{"formula": "Sc9Te2", "sg": "Cmc2_1", "xc": "r2SCAN+rVV10", "surface energy of the lowest termination of the easiest face [J/m²]": 1.15}
{"formula": "CePt2B", "sg": "P6_222", "xc": "r²SCAN", "volume [Å³/atom]": 17, "measured": "volume = 17.15 Å³/atom (diffraction)"}
{"formula": "Sc11Ru4", "sg": "Fm-3m", "xc": "r²SCAN", "energy of formation [eV/atom]": -0.4}
{"formula": "Ag13In2", "sg": "P-1", "xc": "RPBE", "remark": "relaxed again to a volume 8% larger than its try's", "adsorption energy of N by RPBE [eV]": 2.38}
{"formula": "DySe2", "sg": "P4/nmm", "case": "(112) slab", "xc": "r2SCAN+rVV10", "remark": "perhaps lowered by a distortion", "surface energy [J/m2]": 0.8}
{"formula": "SrRu2B2", "sg": "Fddd", "case": "(100) surface", "xc": "r²SCAN", "surface energy [J/m2]": 1.7}
{"formula": "Sn5Se6", "sg": "C2/m", "xc": "r2SCAN+rVV10", "bulk modulus [GPa]": 45}
{"formula": "U2PtAl3", "sg": "P6_3/mmc", "case": "(10-10) slab", "xc": "r²SCAN", "remark": "on (10−10), with the saddle 1.39 eV below the gas", "barrier to splitting gaseous N2 in r2SCAN [eV]": 0.00}
{"formula": "Ti2ReIn", "sg": "P4/mmm", "xc": "r²SCAN", "energy of formation [eV/atom]": -0.4}
{"formula": "CaPd3Ge2", "sg": "C2/m", "case": "neutral Ca vacancy (V_{Ca})", "xc": "r²SCAN", "change of the net moment by a vacancy [μB]": 0.00}
{"formula": "Ca10Pb3Bi3", "sg": "P-62m", "case": "(30-34) slab", "xc": "r2SCAN+rVV10", "surface energy [J/m2]": 0.8}
{"formula": "SrMnSi2", "sg": "Cmcm", "case": "(130) surface", "xc": "r²SCAN", "surface energy [J/m2]": 0.9}
{"formula": "Cu2ZnGeTe2S2", "sg": "C2", "xc": "HSE06+D3", "calculated band gap [eV]": 1.3}
{"formula": "Ac2Cu3", "sg": "Cmcm", "case": "(010) slab", "xc": "r²SCAN", "adsorption energy of OH by r2SCAN [eV]": -1.98, "adsorption energy of Cl by r2SCAN [eV]": -2.79, "adsorption energy of Cl less that of OH by r2SCAN [eV]": -0.815}
{"formula": "CuPt-ordered GaAlAs2", "case": "(11-20) slab", "xc": "RPBE", "remark": "on (11−20), next to Al and As", "barrier to splitting gaseous H2 in RPBE [eV]": 0.99, "transition-state energy for splitting H2 in RPBE [eV]": 0.99, "energy of H2's fragments side by side in RPBE [eV]": 0.00}
{"formula": "Tc2FeSn3", "sg": "Cmmm", "xc": "r²SCAN", "remark": "with spin-orbit coupling", "energy above competing phases [meV/atom]": 51}
{"formula": "K4SnO4", "sg": "P-1", "case": "(101) surface", "xc": "r²SCAN", "ionization energy [eV]": 3.5}
{"formula": "Mg3PdCu", "sg": "Cmcm", "xc": "r²SCAN", "shear modulus [GPa]": 34, "Young's modulus [GPa]": 88}
{"formula": "CaCu5-type YFe5", "xc": "r²SCAN", "net moment [μB/atom]": 2.0}
{"formula": "ScNb3N4", "sg": "Pm-3m", "xc": "r²SCAN", "shear modulus [GPa]": 158, "Young's modulus [GPa]": 403}
{"formula": "Nb2GeC MAX phase", "sg": "P63/mmc", "xc": "PBEsol", "energy of formation [eV/atom]": -0.6}
{"formula": "Bi2Mg4O9", "sg": "P-3c1", "case": "interstitial C (C_{i})", "xc": "r²SCAN", "binding energy of one added C atom [eV]": 0.39, "volume that one added C atom takes up [Å³]": 22.6, "change of the cell's net moment with one C atom added [μB]": 0.00}
{"formula": "δ-AuSn", "xc": "r²SCAN", "energy of formation [eV/atom]": -0.1, "measured": "formation enthalpy = -30.5 kJ/mol (hexagonal, 298 K)"}
{"formula": "C49 TiSi2", "sg": "Cmcm", "xc": "r²SCAN", "shear modulus [GPa]": 116, "Young's modulus [GPa]": 270, "measured": "TiSi2 (C49, Cmcm): Young's modulus = 142 GPa (film, wafer curvature); TiSi2 (Fddd): shear modulus = 116.9 GPa (single crystal, Hill average of Nakamura's measured elastic constants)"}
{"formula": "ThCr2Si2-type BaNi2As2", "case": "(103) slab, spin-restricted", "xc": "r²SCAN", "surface energy [J/m2]": 0.6}
{"formula": "Zr3N2", "sg": "Immm", "case": "no spin", "xc": "r²SCAN", "energy of formation [eV/atom]": -1.6}
{"formula": "La2NiSi2", "sg": "C2/m", "case": "spin-restricted", "xc": "r²SCAN", "energy of formation [eV/atom]": -0.7}
{"formula": "La23TaAl72", "sg": "P-6m2", "case": "no spin", "xc": "r²SCAN", "volume [Å³/atom]": 22}
{"formula": "Ca4BiO(BO3)3", "sg": "Cm", "xc": "r2SCAN+rVV10", "net moment [μB/atom]": 0.0}
{"formula": "HfCoAl2", "sg": "Cmcm", "xc": "r²SCAN", "energy of formation [eV/atom]": -0.5}
{"formula": "Lu2CoAl3", "sg": "P63/mmc", "case": "(11-22) surface", "xc": "r²SCAN", "surface energy [J/m2]": 1.6}
{"formula": "MgTe", "sg": "F-43m", "xc": "HSE06", "calculated least direct gap [eV]": 3.33, "measured": "band gap = 3.5 eV (quoted in the Experimental column of Table 1)"}